GaAl3Sb4 (#156), neutral Sb-on-Ga antisite, 32-atom cell by r2SCAN => theoretical HOMO-LUMO energy gap ΔE_HL 0.198 eV
AgZnVO4, (100)-oriented film, about 8 Å thick by HSE06 => theoretical lowest direct bandgap 3.730 eV
(10-10) SrPt3Si2 surface (#194), 3.6 Å film by SCAN+rVV10 => mean density of states in a window of roughly ±0.2 eV centred on E_F 0.629 states/eV per atom
(001) Y2GeSb surface (#63), 4.1 Å film by HSE06 => theoretical bandgap energy 0.60 eV
Ag (metallic silver), (311)-oriented film, about 10 Å thick, with Al for the outermost Ag by PBEsol => mean density of states in a window of roughly ±0.2 eV centred on E_F 0.361 states/eV per atom
Ag8CuSn2 (#12) by r2SCAN => mass per unit volume 9.861 g/cm3, average nearest-neighbor distance 2.872 Å, a 14.84 Å, b lattice parameter 4.162 Å, lattice parameter c 6.624 Å, angle between the a and c axes of the conventional cell 106.6 degrees
BaSrAu4Al2Sn2 (#74) by r2SCAN => mass per unit volume 9.116 g/cm3, average nearest-neighbor distance 2.811 Å, average distance between Ba and its 17 nearest neighbours 3.588 Å, average distance between Sr and its 17 nearest neighbours 3.572 Å
Pt4Ni4Ge5Si3 (Cm), Fe substituting for Ni (next to 3 Ge and 3 Si), 1 in 8 by r2SCAN => a 10.83 Å, b lattice parameter 7.097 Å, lattice parameter c 5.988 Å, average distance from the impurity site to the 6 nearest atoms 2.348 Å, relative variation of the volume per atom -0.460 %
BaIr4Ge6 (I-42m), neutral Ge vacancy (site 1 of 2), 33-atom cell, from the pure elements by PBEsol (remark: doubtful) => defect formation energy 1.26 eV
BaAlSiF (P4/nmm), (100) surface, 12.6 Å film by HISS => theoretical bandgap energy 0.42 eV
BeZn2SSe2 (Imm2) by HSE06 => theoretical bandgap energy 3.13 eV
BiTe2Cl4 (#2) by HSE06+D3 => volume 34.2 Å³ per atom
Rh2PdZn3 (P4/mmm), (101) surface, 11.3 Å film by SOGGA => mean density of states in a window of roughly ±0.2 eV centred on E_F 0.572 states/eV per atom
ZrTi5Pt4Ni2 (Pm) by PBEsol => formation energy from the elements -0.77 eV atom⁻¹
(110) Ta5W3 surface (#123), 11.4 Å film by EAM (force field) => surface energy 2.13 J/m^2
Zr4ZnGaC2 (P-6m2) by r2SCAN => formation energy from the elements -0.74 eV atom⁻¹
KHS (potassium sulfhydrate) (#63), (100) slab, 7.0 Å film by PBEsol => electron affinity χ 1.36 eV
Be4SeTe3 (#115) by TPSSh => theoretical largest energy gap near the Fermi level 2.538 eV, theoretical HOMO-LUMO energy gap ΔE_HL 2.538 eV
InGa3TeSe2S (#6) by r2SCAN (remark: doubtful: it includes the strain energy of another functional's geometry) => ΔE_mix vs. Pm In4TeSe2S and Pm Ga4TeSe2S 27.16 meV atom⁻¹
Sn3Bi6Sb2As (#12) by r2SCAN (remark: doubtful: the cell and its end members may not have kept one structure) => ΔE_mix vs. R-3m SnBi2Sb and R-3m SnBi2As 4.626 meV atom⁻¹
MgIr2Zn6, (11-20) film, about 7 Å thick ({10-10} on the underlying hexagonal axes) by r2SCAN (remark: doubtful) => mean density of states in a window of roughly ±0.2 eV centred on E_F 0.324 states/eV per atom
YGaI (#164) by r²SCAN+D3(BJ) => a 4.157 Å, lattice parameter c 11.48 Å, mass per unit volume 5.521 g/cm3, average nearest-neighbor distance 2.847 Å, average spacing between adjacent layers 11.48 Å [experimental value: a = 4.179, c = 11.434 Å (experimental cell quoted from ICSD 417149)]
(110) Ca2AuN surface (#63), 6.8 Å film by r2SCAN => surface energy 1.11 J/m^2
(110) CdZnTe2 surface (#26), 3.8 Å film by HSE12 (remark: doubtful: it includes the strain energy of another functional's geometry) => surface energy 0.19 J/m^2
MoSi7C8 (#156) by N12-SX => mean density of states in a window of roughly ±0.4 eV centred on E_F 0.080 states/eV per atom
MnV2ZrO6 (#146), neutral H in an interstitial position, 40-atom cell by HSE06 (remark: doubtful) => theoretical largest energy gap near the Fermi level 1.040 eV
(100) CaFeNiSi2 surface (#119), 11.6 Å film by PBEsol => surface energy 1.88 J/m^2
CaCuAl (Pnma), (100) surface, 7.0 Å film by r2SCAN (remark: doubtful) => mean density of states in a window of roughly ±0.2 eV centred on E_F 0.407 states/eV per atom
(001) GaAlP2 surface (#10), 19.4 Å film by r2SCAN => IP 4.92 eV
Ta10Nb3 (#2), neutral vacant Ta site (next to 8 Ta), 26-atom cell, Ta-rich by HSE06 (remark: doubtful: it includes the strain energy of another functional's geometry) => defect formation energy 2.99 eV
PbCdSeTe (#1) by HSE06 => theoretical largest energy gap near the Fermi level 0.840 eV, theoretical HOMO-LUMO energy gap ΔE_HL 0.840 eV
(11-20) BaAuGa2 surface (#166), 4.4 Å film by PET-OMat-S (machine-learned potential) => surface energy 0.60 J/m^2